First-principles data

LaLuO2Te (P4/nmm)
functional: r2SCAN+rVV10
mean atomic volume: 20 Å^3/atom

LaLi2Sb (Fm-3m)
functional: PBE
magnetization M: 0.0 μB per atom

cubic CsI3Pb
functional: HSE06
calculated bandgap: 1.8 eV

Tc2RuSi2 (I4/mmm)
functional: isotropic Eliashberg theory in r2SCAN
superconducting critical temperature Tc from the isotropic Eliashberg equations: 3.1 K

As4BaBe4Ca (P-3m1)
functional: r2SCAN+rVV10
mean atomic volume: 19 Å^3/atom

Ba2Pt (R-3m)
functional: r2SCAN+rVV10, for the best-conducting or the mean polarisation
remark: above a zero of ε1 at 2.12 eV that is too damped to count
lowest plasmon energy for the most conductive or the average polarisation: 6.58 eV

Bi2ScAlO6 (R3)
functional: HSE06
formation enthalpy: -2.2 eV atom⁻¹

Na2O2 (P42/mnm)
functional: r2SCAN+rVV10
calculated direct band gap: 2.51 eV

BaCdClSb (P4/nmm)
functional: r2SCAN
density ρ: 5.52 g/cm^3
energy above the lowest-energy combination of other phases: 24 meV/atom
cohesive energy: 3.26 eV atom⁻¹

half-Heusler BiNiSc, temperature: 300, carriers: electrons, doping: 19
functional: AMSET in r2SCAN with spin-orbit coupling
Seebeck coefficient calculated with AMSET at 300 K and an electron concentration of 10¹⁹ cm⁻³: -426 μV/K

GeMoSi (P4/nmm)
functional: r2SCAN+rVV10
density ρ: 7.71 g/cm^3
cohesive energy: 5.27 eV atom⁻¹
density of states at the Fermi energy: 0.076 per eV per atom

BrCrS (I41md)
functional: r2SCAN+rVV10
calculated bandgap: 1.4 eV
experiment: BrCrS (FeOCl-type layered, Pmmn): band gap 1.54 eV (scanning tunnelling spectroscopy)

Lu2RhIr (Fm-3m)
functional: LDA
calculated bandgap: 0.0 eV

ReBeB4 (P-6m2)
functional: r2SCAN
formation enthalpy: -0.2 eV atom⁻¹

F6O12P4Sn3 (P-1)
functional: r2SCAN+rVV10
density ρ: 3.47 g/cm^3
energy above the lowest-energy combination of other phases: 112 meV/atom
cohesive energy: 4.89 eV atom⁻¹

H4Li4Pd (R-3m)
functional: r2SCAN
density ρ: 2.51 g/cm^3
energy above the lowest-energy combination of other phases: 51 meV/atom
cohesive energy: 2.61 eV atom⁻¹